Calculations on W2SeO9 [P4/mmm] (at 1.5 GPa) with DFT-PBE yield a lattice constant a of 3.799 Å, a lattice constant c of 11.29 Å, a density of 6.017 g/cm³, a mean distance to the nearest neighbour of 1.884 Å, a shortest distance from W to its first shell of neighbours of 1.895 Å and a longest distance from W to its first shell of neighbours of 1.915 Å.
With DFT-PBE, we obtain for tetragonal B2LiNaO4 [#82] (I-4 order with 100% unlike pairs) a lattice constant a of 4.479 Å, a lattice constant c of 6.483 Å, a density of 2.950 g/cm³ and a mean distance to the nearest neighbour of 1.662 Å.
With DFT-PBEsol, we obtain for monoclinic N6TiZr5 [#12] (+1.5% uniaxial strain along [001]) a lattice constant a of 10.02 Å, a lattice constant b of 4.506 Å, a lattice constant c of 6.469 Å, a density of 7.060 g/cm³, a mean distance to the nearest neighbour of 2.232 Å and a shortest distance from N to its first shell of neighbours of 2.214 Å.
Calculations on α-gallium oxide [#167] (-1% biaxial strain in the (0001) plane) with DFT-PBE yield a lattice constant a of 5.015 Å, a lattice constant c of 13.74 Å, a density of 6.240 g/cm³, a mean distance to the nearest neighbour of 1.944 Å, a shortest distance from O to its first shell of neighbours of 1.944 Å and a longest distance from O to its first shell of neighbours of 2.099 Å. Experimentally, unstrained Ga2O3 (α (corundum type), R-3c) has a = 4.979, c = 13.429 Å (297 K, X-ray diffraction). Experimentally, unstrained Ga2O3 (α, R-3c) has a density of 6.48 g/cm³ (293 K).
With DFT-PBEsol, we obtain for orthorhombic NbO5Ta [#31] (-3% biaxial strain in the (001) plane) a lattice constant a of 3.719 Å, a lattice constant b of 3.784 Å, a lattice constant c of 13.30 Å, a density of 6.279 g/cm³, a mean distance to the nearest neighbour of 1.900 Å and a shortest distance from O to its first shell of neighbours of 1.851 Å.
Calculations on Cu2InGaS4 [I-4] (-0.5% biaxial strain in the (001) plane) with DFT-PBE yield a lattice constant a of 5.444 Å, a lattice constant c of 11.02 Å, a density of 4.473 g/cm³, a mean distance to the nearest neighbour of 2.342 Å, a shortest distance from Cu to its first shell of neighbours of 2.315 Å and a longest distance from Cu to its first shell of neighbours of 2.330 Å.
With DFT-PBE, we obtain for Mn5Pd5B2 [I-4] a lattice constant a of 7.601 Å and a lattice constant c of 10.74 Å.
Calculations on Nd2MnRhO6 [P21/c] with PBE+U yield a lattice constant a of 5.518 Å, a lattice constant b of 5.876 Å, a lattice constant c of 9.307 Å and a β of the conventional cell of 124.9 °.
With DFT-r2SCAN, we obtain for monoclinic MgTiO3 (magnesium titanate) [#12] (+3% biaxial strain in the (001) plane) a lattice constant a of 11.49 Å, a lattice constant b of 3.038 Å, a lattice constant c of 6.438 Å, a density of 3.698 g/cm³, a mean distance to the nearest neighbour of 1.907 Å and a shortest distance from O to its first shell of neighbours of 1.773 Å. In experiments on unstrained MgTiO3 (geikielite, rhombohedral, R-3), the density is 3.896 g/cm³ (X-ray).
Calculations on orthorhombic nickel germanide [#62] (+0.8% uniaxial strain along [100]) with DFT-PBEsol yield a lattice constant a of 5.356 Å, a lattice constant b of 3.423 Å, a lattice constant c of 5.725 Å, a density of 8.311 g/cm³, a mean distance to the nearest neighbour of 2.325 Å and a shortest distance from Ni to its first shell of neighbours of 2.325 Å. As measured, NiGe (Pnma) has a = 5.381, b = 3.428, c = 5.811 Å (on the paper's own axes).
Calculations on cubic AlFeLa2O6 [#225] (at 12 GPa) with DFT-PBEsol (remark: doubtful: the cells may be in different spin or electronic states, so their differences needn't come from the stated change) yield a lattice constant a of 7.418 Å, a density of 7.430 g/cm³, a mean distance to the nearest neighbour of 2.002 Å, a shortest distance from La to its first shell of neighbours of 2.623 Å, a longest distance from La to its first shell of neighbours of 2.623 Å and a change in volume of -9.741 %.
Calculations on La2YLuO6 [P21/c] (+2% biaxial strain in the (001) plane) with DFT-PBE yield a lattice constant a of 5.979 Å, a lattice constant b of 6.180 Å, a lattice constant c of 10.26 Å, a density of 6.883 g/cm³, a mean distance to the nearest neighbour of 2.267 Å and a shortest distance from O to its first shell of neighbours of 2.219 Å.